high tridymite (silicon(IV) oxide), +2.4% biaxial strain in the (0001) plane, other dimensions held
functional: DFT-PBEsol
computed band gap: 5.2 eV
experimental value: unstrained SiO2 (amorphous, fused silica): band gap = 9.0 eV (298 K)

BaSr₂Sn₃O₆ (C2), -2.4% biaxial strain in the (001) plane
functional: HSE03
computed band gap: 0.6 eV

Mo₂S₃Se (P3m1), +2.4% uniaxial strain along [1-100]
functional: GW (G₀W₀@PBE)
computed band gap: 1.1 eV
experimental value: Mo2S3Se (alloy, P63/mmc): optical gap = 1.79 eV (1 layer, photoluminescence)

NaMnBi (P4/nmm)
functional: DFT-PBE
computed band gap: 0.4 eV

TiSi₂O₆ (C222)
functional: GLLB-SC
computed band gap: 6.8 eV

InFeNP (Pmm2), -1.5% biaxial strain in the (001) plane
functional: rev-vdW-DF2
computed band gap: 0.0 eV

In₂PAs (P-4m2), +0.75% biaxial strain in the (001) plane
functional: DFT-PBEsol
remark: doubtful: the gap is so narrow that the bands may be crossed or inverted
computed band gap: 0.0 eV

PbZnSSe (P6₃mc)
functional: rev-vdW-DF2
computed band gap: 0.6 eV

Cd₂TiSnO₆ (R3), +2% biaxial strain in the (0001) plane
functional: DFT-HSE06
computed band gap: 3.6 eV

β-silver tetraiodomercurate(II), +2.4% biaxial strain in the (001) plane, other dimensions held
functional: GFN1-xTB (tight binding)
computed band gap: 3.2 eV
experimental value: Ag2HgI4 (I-4): band gap = 2.45 eV (nanostructure, diffuse reflectance)

HfZr₆TiN₈ (P2/m), +1.5% uniaxial strain along [010]
functional: DFT-PBE
computed band gap: 0.0 eV

SnSSe (P3m1), P3m1 order with 40% unlike pairs
functional: GLLB-SC
computed band gap: 1.1 eV
experimental value: SnSSe (alloy, P-3m1): band gap = 1.59 eV (nanostructure, diffuse reflectance)

orthorhombic perovskite sodium trifluorozincate, +3% biaxial strain in the (001) plane, other dimensions held
functional: HSE06@PBE
computed band gap: 6.2 eV

Ca₂Cu₆P₅ (I4/mmm)
functional: DFT-r2SCAN
computed band gap: 0.0 eV
experimental value: band gap = 0 eV (a metal, no gap)

In3PSb2 (Imm2), +1.5% uniaxial strain along [100]
functional: revPBE
computed band gap: 0.0 eV

Ga₄Te₃Se (P3m1), +2% uniaxial strain along [0001]
functional: r²SCAN+D3(BJ)
computed band gap: 0.9 eV

rock-salt lead monotelluride, +2% biaxial strain in the (001) plane
functional: PBE0
computed band gap: 1.8 eV
experimental value: unstrained PbTe (rock salt, Fm-3m): band gap = 0.19 eV (4 K, earlier experiment)

HfZrSnSe₆, 2D form
functional: DFT-HSE06
computed band gap: 0.8 eV

ZnSiN₂ (zinc silicon nitride) (R3m), +2.4% biaxial strain in the (0001) plane
functional: GW (G₀W₀@PBE)
computed band gap: 1.7 eV

Hf₂Ti₇ (Amm2), +2% uniaxial strain along [100]
functional: DFT-PBE
computed band gap: 0.0 eV

3R-copper indium oxide, -2% uniaxial strain along [0001]
functional: DFT-HSE06
computed band gap: 1.6 eV

Zn₂SeTe (R3m), +3% uniaxial strain along [0001], other dimensions held
functional: DFT-PBE
computed band gap: 0.4 eV
experimental value: unstrained ZnSe0.5Te0.5 (alloy, F-43m): band gap = 2.3 eV

GdGa2AlO6 (R3), on the lattice of InGa2AlO6
functional: DFT-PBEsol
computed band gap: 3.3 eV

HfZr5N6 (P-6m2), +2% biaxial strain in the (10-10) plane
functional: WC
computed band gap: 0.0 eV